Calculated properties

| compound | symmetry | case | method | theoretical band gap [eV] | experimental value |
|---|---|---|---|---|---|
| monoclinic CaPbBi$_{2}$As$_{2}$O$_{12}$ | C2, #5 | - | HSE06 | 2.08 | - |
| rhombohedral ZrSHBr | R3m, #160 | - | rVV10 | 1.93 | - |
| orthorhombic Mo$_{2}$SSe$_{3}$ | Pmc2$_{1}$, #26 | nanosheet, 1 layer | HISS | 2.12 | - |
| La$_{4}$GeSb | - | (001)-oriented film, about 9 Å thick (on the ordered crystal's own axes), with Bi for the outermost Sb | HSE06 | 0.00 | - |
| HfTiZr2O2 | Pm | - | PBEsol+DMFT | 0.00 | - |
| orthorhombic TaWMo$_{4}$RuIr | Pmm2, #25 | - | optB88-vdW | 0.00 | - |
| hexagonal Ti$_{2}$PdN | P6$_{3}$/mmc, #194 | - | HSE06 | 0.00 | - |
| Cs2RbAsF6 | Fm-3m | (110) surface, 10.0 Å film | r²SCAN | 4.10 | - |
| Mg$_{2}$Pd$_{2}$Ga$_{3}$ | - | (001)-oriented film, about 12 Å thick (on the ordered crystal's own axes), with Zn for the outermost Ga | LDA | 0.00 | - |
| Mg2ZrTi | P4mm | (110) surface, 8.4 Å film | r²SCAN | 0.00 | - |
| Cs2CaClI3 | Immm | - | HISS | 5.47 | - |
| Heusler ZrNi$_{2}$Ga | Fm$\bar{3}$m, #225 | (110) surface, 10.7 Å film | HSE06 | 0.00 | bulk ZrNi2Ga (Fm-3m): band gap = 0 eV (a metal, no gap) |
| rhombohedral ScInSe$_{2}$ | R3m, #160 | (11$\bar{2}$0) surface, 3.8 Å film | HISS+SOC | 2.92 | - |
| Mg2CdSe3 | Cc | (010) surface, 19.0 Å film | HSE06 | 2.99 | - |
| monoclinic barium metatantalate | C2/m, #12 | - | LDA | 3.90 | BaTa2O6 (orthorhombic): band gap = 4.1 eV |
| Co4NiIn5 | P4/mmm | (110) surface, 8.7 Å film | HSE06 | 0.00 | - |
| LaAu2GaSn | P4/nmm | (100) surface, 6.8 Å film | PBEsol | 0.00 | - |
| monoclinic Bi$_{2}$Te$_{2}$Se | P2$_{1}$/m, #11 | (010) surface, 8.7 Å film | HISS | 1.25 | bulk Bi2Te2Se (kawazulite, rhombohedral tetradymite-type, R-3m): band gap = 0.3 eV (single crystal, 295 K, infrared reflectance with Kramers-Kronig analysis) |
| PdNiTe | Pnma | - | r2SCAN+rVV10 | 0.00 | - |
| monoclinic InAl$_{3}$AsSb$_{3}$ | Cm, #8 | - | HSE06 | 0.99 | - |
| tetragonal La$_{2}$ScAg | P4mm, #99 | (110) surface, 15.1 Å film | HSE06 | 0.00 | - |
| AgCu3Al3 | R3m | (11-20) surface, 5.5 Å film | HSE06 | 0.00 | - |
| Co3Ni | Pmmn | (100) surface, 11.9 Å film | TM | 0.00 | - |
| monoclinic Cr$_{2}$AgS$_{4}$ | C2/m, #12 | (001) surface, 5.3 Å film | HSE06 | 0.00 | - |